According to PBEsol, KBaPbNbO6 [F-43m] has a bulk modulus of 145 GPa.
According to MACE-MPA-0 (machine-learned potential), Au₃Cu₃Sn₅In intermetallic [P3m1, trigonal] has a bulk modulus of 69 GPa.
According to PET-OMat-S (machine-learned potential), Al2AsSb [R3m] has a bulk modulus of 57 GPa.
At the PET-OMat-S (machine-learned potential) level, Ti₂RuCu intermetallic [P4mm, tetragonal] shows a bulk modulus of 152 GPa.
According to PET-MAD-S 1.6 (machine-learned potential), Sc₄AlN₅ (scandium aluminum nitride) [R-3m, rhombohedral] has a bulk modulus of 210 GPa.
According to EAM (force field), FeCo5Pt6 [Cmmm] has a bulk modulus of 232 GPa.
According to PET-OMat-S (machine-learned potential), trigonal Te [P3₁21, trigonal] has a bulk modulus of 24 GPa. As measured, it has a bulk modulus of 23 GPa (298 K).
According to MACE-MPA-0+D3(BJ) (machine-learned potential), In₄Se₃S [P3m1, trigonal] has a bulk modulus of 27 GPa.
According to PBE, Ti [Fm-3m] has a bulk modulus of 109 GPa. Experimentally, Ti (α, P63/mmc) has a bulk modulus of 108.4 GPa.
At the PET-OMat-S (machine-learned potential) level, Ba₂FeMoSe₆ (barium iron molybdenum selenide) [I4/m, tetragonal] shows a bulk modulus of 41 GPa.
According to PET-OMAD-S (machine-learned potential), zinc-blende GaN has a bulk modulus of 180 GPa. Measurements on GaN (P63mc) find a bulk modulus of 200 GPa (recommended rounded value).
According to rVV10, GeSc₃SbSe₇ [P3m1, trigonal] has a bulk modulus of 39 GPa.
According to Tersoff (force field), Ge₅Si₉ [R3m, rhombohedral] has a bulk modulus of 89 GPa.
At the MACE-MPA-0 (machine-learned potential) level, Sr2AsVO6 [P4/mmm] shows a bulk modulus of 142 GPa.
At the PBE level, B1 HfN shows a bulk modulus of 270 GPa. As measured, it has a bulk modulus of 260 GPa.
At the PET-MAD-S 1.6 (machine-learned potential) level, rock-salt InP [Fm-3m] shows a bulk modulus of 78 GPa. In experiments on InP (Fm-3m), the bulk modulus is 130 GPa (NaCl, high-pressure phase, extrapolated to zero pressure, ADXD).
At the PBEsol level, Ga₅InAs₆ (gallium indium arsenide) [P3m1, trigonal] shows a bulk modulus of 66 GPa.
According to PET-OMat-S (machine-learned potential), SnSi₃ (tin silicide) [P-4m2, tetragonal] has a bulk modulus of 69 GPa.
At the GFN1-xTB (tight binding) level, Ga₄SbP₃ [P-43m, cubic] shows a bulk modulus of 67 GPa.
According to PBE, TaCdSe₂ (tantalum cadmium selenide) [P-6m2, hexagonal] has a bulk modulus of 38 GPa.
At the SevenNet-l3i5 (machine-learned potential) level, SnGeSiN₄ [Pm, monoclinic] shows a bulk modulus of 119 GPa.
At the PBE+D3 level, Na₂Ag₂SeTe [P4mm, tetragonal] shows a bulk modulus of 38 GPa.
At the MEAM (force field) level, MnFeCo₃Ni₃ intermetallic [P-4m2, tetragonal] shows a bulk modulus of 195 GPa.
According to SevenNet-l3i5 (machine-learned potential), CoAl₃ intermetallic [P4₂/mnm, tetragonal] has a bulk modulus of 115 GPa.
At the PET-MAD-S 1.6 (machine-learned potential) level, cubic PbTiO₃ [Pm-3m, cubic] shows a bulk modulus of 176 GPa. Measurements on PbTiO3 (P4mm) find a bulk modulus of 81.56 GPa.
According to SevenNet-l3i5 (machine-learned potential), chalcopyrite MgSiAs₂ has a bulk modulus of 58 GPa.
According to PBEsol, 6H-GeC (initial space group P63mc, form 1) has a bulk modulus of 186 GPa.
According to LDA, CdZn₂O₃ (cadmium zinc oxide) [P3m1, trigonal] has a bulk modulus of 140 GPa.
According to PBEsol, 2H-InAs has a bulk modulus of 57 GPa. Experiment gives InAs (F-43m) a bulk modulus of 58 GPa (300 K).
At the PBE level, gamma-Sn₃N₄ shows a bulk modulus of 136 GPa. Experimentally, it has a bulk modulus of 149 GPa (γ, spinel, equation of state).
At the MACE-MPA-0+D3(BJ) (machine-learned potential) level, In₂PSb [P-4m2, tetragonal] shows a bulk modulus of 54 GPa.
At the PBE level, Ge3Si3N8 [R3] shows a bulk modulus of 218 GPa.